Calculated properties

| Compound | Space group | Case | lab value | Method | Remark | Result |
|---|---|---|---|---|---|---|
| hafnium molybdenum nitride (HfMoN2) | P-6m2, #187 | neutral Mo vacancy, 36-atom cell, chemical potentials of the pure elements | - | revPBE | doubtful: it includes the strain energy of another functional's geometry | formation energy -1.02 eV |
| beta-gallium(II) sulfide | - | 2D slab, 2-layer slab | GaS (P63/mmc): ionisation energy = 6.5 eV (ultraviolet photoemission in ultrahigh vacuum) | r2SCAN+D3(BJ) | - | ionization potential 6.26 eV |
| niobium tungsten sulfide (NbWS4) | Cm, #8 | 2D slab, 2-layer slab | - | PBE+D3(BJ) | - | work function 5.89 eV |
| Al4In7GaN12 | P3m1 | neutral Al vacancy (site 1 of 2), 24-atom cell | - | GGA-PBEsol | - | net spin moment of the cell 2.991 μB; largest spin moment on one atom 0.511 μB |